Calculated properties

Formula; Space group; Case; Theory; Remark; Result; measured
L12 Pd3Fe(111) slab; -; slab thickness = 11.0 Å; DFT-PBE; -; largest single-site spin moment (m_max) 3.408 μ_B; -
Cd2Zn2TeSe3; R3m; -; PBE+D3(BJ); doubtful: it includes the strain energy of another functional's geometry; mixing enthalpy with respect to R3m CdZnTe2 and R3m CdZnSe2 31.21 meV per atom; -
K2SbNbO6; Pmm2; neutral missing Sb atom (V_Sb), 40-site supercell, all Δμ = 0 relative to the elemental phases; DFT-r2SCAN; -; defect formation energy 12.5 eV; -
NdOI; P4/nmm; sheet, 1 layer; r2SCAN+D3(BJ); -; magnetic moment 1.0 μB/atom; -
ZnNiCr4Se8; F-43m; -; RPBE; doubtful; magnetic moment 0.7 μB/atom; -
Mg6Zn2Te7Se; Imm2; -; DFT-PBEsol; -; cell volume per atom 25 Å³/atom; -
1T-VS2; P-3m1; -; r2SCAN+D3(BJ); -; "unit-cell parameter a 3.176 angstrom; unit cell dimension c 5.782 angstrom; calculated density 3.784 g/cm3; mean nearest-neighbour distance 2.335 angstrom; average layer-to-layer distance 5.782 angstrom"; a = 3.22 Å
B1 silver(I) chloride; -; -; WC; -; computed energy band gap 0.7 eV; band gap = 3.3 eV (approximate)
hexagonal diamond Si; P63/mmc; (0001) surface, 6.4 Å film, hydrogen-capped; HSE06@PBE; -; ionization potential (IP) 5.1 eV; -
In4NP2As(11-20) slab; R3m; slab thickness = 8.2 Å; PET-OMat-S+D3(BJ) (machine-learned potential); -; surface energy 0.6 J m-2; -
TaNbO5; Cm; -; DFT-PBE; -; "max. Γ phonon freq. (computed cell) 949.3 cm⁻¹; mixing enthalpy with respect to C2/m Ta2O5 and C2/m Nb2O5 1.951 meV per atom"; -
BiSb3Se2Te4; Cm; sheet, 2 layers; PET-OMat-S+D3(BJ) (machine-learned potential); -; energy of cleavage 0.4 J m-2; -
ScCu3In2O6(010) slab; C2/m; slab thickness = 14.8 Å; DFT-PBEsol; -; electron affinity χ 3.7 eV; -
hcp copper(0001) slab; -; slab thickness = 6.2 Å; DFT-r2SCAN; doubtful; near-Fermi-level density of states (DOS, window half-width ≈ 0.2 eV) 0.337 states/eV per atom; -
SrInCdSb2; P3m1; -; MACE-MPA-0 (machine-learned potential); -; cell volume per atom 33 Å³/atom; -
t-barium tetrafluorostannate; -; two-dimensional (2D) nanosheet, thickness of 2 layers; PBE+D3(BJ); -; energy of cleavage 0.3 J m-2; -
hexagonal diamond tin(0001) slab; -; H-terminated 15.1 Å slab; vdW-DF-C09; -; workfunction 4.5 eV; -
SiGe; C2/c; (001) surface, 11.1 Å film, hydrogen-capped; DFT-PBEsol; -; ionization potential (IP) 4.8 eV; -
ordered MoS0.5Te1.5; Pmc2_1; -; rev-vdW-DF2; -; cell volume per atom 24 Å³/atom; -
GaAlNAs; P3m1; neutral Al-on-Ga antisite, 36-atom cell, from the pure elements; r2SCAN+D3(BJ); doubtful: it includes the strain energy of another functional's geometry; defect formation energy -1.2 eV; -
monoclinic KO3Cl; P21/m; neutral O vacancy (2-fold site), 40-atom cell; DFT-PBEsol; -; "computed largest spacing between adjacent energy levels near the Fermi level 3.473 eV; computed HOMO-LUMO energy gap ΔEHL 3.473 eV"; undoped KO3Cl (P21/m): band gap = 8.0 eV (reflection and photoemission yield spectra)
Zn2GaAl3O8; R-3m; neutral missing O atom (V_O) (next to 2 Al, 1 Ga and 1 Zn), 28-site supercell, all Δμ = 0 relative to the elemental phases; DFT-PBEsol; -; defect formation energy 5.5 eV; -
TiVCo2Si2; P2_1/m; -; MACE-MPA-0 (machine-learned potential); -; bulk modulus B 190 GPa; -
ordered Mg0.5Zn0.5Se; -; (11-20)-cut slab, ~8 Å thick; optB88-vdW; -; ionization potential (IP) 6.2 eV; -